DFT (r2SCAN) gives TaNi7 [C2/m] a spectral reflectance at 589 nm of 61.66 %, a refractive index at 589 nm of 3.185, an imaginary part of the refractive index at 589 nm of 3.964, a refractive index at 193 nm of 1.076 and an imaginary part of the refractive index at 193 nm of 2.111.
DFT (LDA) gives ScGe3BiTe6 [R3m] (at 6 GPa) (remark: doubtful: the average over energy may be far from the value at the Fermi level itself, and can even change the other way) a density of electronic states g(E) within roughly 0.4 eV on either side of the Fermi level of 0.276 states/eV per atom.
PET-MAD-S 1.6 (machine-learned potential) predicts that double perovskite Ca2LaNbO6 (uniaxially strained by +0.5% along [001]) has a strain energy Es of 0.128 meV/atom and an applied uniaxial stress (σ > 0 for tension) of 0.597 GPa.
CHGNet 0.3.0 (machine-learned potential) gives lanthanum zirconium oxide pyrochlore (biaxially strained by +2% in the (001) plane) an average volume per atom of 15.0 Å^3/atom. In the lab, unstrained La2Zr2O7 (Fd-3m) shows a volume of 14.26 Å³/atom (diffraction).
DFT-PBEsol gives Co2Pt [P-3m1] a magnetization M of 1.23 μB per atom.
PBEsol+D3(BJ) predicts that Sr4In6O12S [I-43m] has an enthalpy of formation of -1.88 eV per atom.
rVV10 gives C6H14As4O4Te2 [P-1] (remark: doubtful) an effective mass of electrons of 1.15 m_e.
SCAN predicts that CaMgMo2N6 [P1] (biaxially strained by -1% in the (010) plane) has an effective mass of electrons of 0.82 m_e.
HSE06+D3 gives xenon(IV) fluoride (XeF4) [I4/m] (at 2 GPa) a calculated VBM–CBM gap of 5.10 eV.
HSE06+D3(BJ) gives TaNb2MoS8 [P-6m2] (remark: doubtful: it includes the strain energy of another functional's geometry) an enthalpy of formation of -1.17 eV per atom.
DFT-PBEsol gives CrRuIrGa [R3m] a bulk modulus K of 260 GPa.
PET-OMat-S (machine-learned potential) predicts that Ba3RhC3N3 [P6_3/m] (uniaxially strained by +1.6% along [11-20]) has a strain energy Es of 1.176 meV/atom and an applied uniaxial stress (σ > 0 for tension) of 1.044 GPa.
DFT-PBEsol predicts that Fe5B2Pb [I4/mcm] has a theoretical density of 9.064 g/cm^3, a mean nearest-neighbor separation of 2.113 Å, a cell parameter a of 5.383 Å, a length of lattice vector c of 12.85 Å and an avg. NN distance at the Pb site (10 neighbors) of 2.814 Å.
DFT (r2SCAN) predicts that Ca4Ni4Si3Ge [R3] (+4.5% biaxial strain in the (0001) plane) has a density of electronic states g(E) within roughly 0.4 eV on either side of the Fermi level of 0.373 states/eV per atom, a strain energy Es of 30.03 meV/atom and an avg. in-plane stress (+ = tension) of 5.101 GPa.
PBEsol+DMFT predicts that Rh3Co5 [Pmm2] has a largest lasting magnetic moment of any d shell in the paramagnetic regime of 0.933 μ_B, a largest instantaneous d-electron local moment of 1.686 μ_B and a quasiparticle mass enhancement of 2.035.
PET-OMat-S (machine-learned potential) gives Ta4VW5 [P4/mmm] (remark: without LO-TO splitting) a highest-frequency Γ mode without LO–TO splitting of 290 cm⁻¹.
DFT-PBEsol gives ordered MgS0.2Se0.2Te0.6 [R3m] an average volume per atom of 29.5 Å^3/atom.
DFT (r2SCAN) predicts that B1 indium monoantimonide has a density of electronic states g(E) within roughly 0.2 eV on either side of the Fermi level of 0.607 states/eV per atom and a mean carrier speed at the Fermi energy of 9.828 10⁵ m/s.
r²SCAN+SOC gives MgCoNi2B [P4/mmm] (remark: doubtful: the average over energy may be far from the value at the Fermi level itself, and can even change the other way) a density of electronic states g(E) within roughly 0.2 eV on either side of the Fermi level of 0.368 states/eV per atom.
hybrid DFT (HSE06) predicts that Sr2CuAuO4 [C2/m] has an enthalpy of formation of -1.61 eV per atom.
AM05 gives wurtzite zinc telluride (uniaxially strained by -2% along [11-20]) an average volume per atom of 28.0 Å^3/atom. Experiment gives unstrained ZnTe (P63mc) a volume of 27.59 Å³/atom (diffraction).
hybrid DFT (HSE06) gives Si3GeC2 [Cmc21] (+1% uniaxial strain along [100], other dimensions held) an effective mass of electrons of 0.29 m_e.
r²SCAN+D3(BJ) predicts that TiPt2S4Te2 [C2/m] has an avg. NN distance at the Ti site (2 neighbors) of 2.431 Å.
DFT-PBEsol gives CoIrAl [F-43m] (collinear up-up-down state) a mean nearest-neighbor separation of 2.469 Å.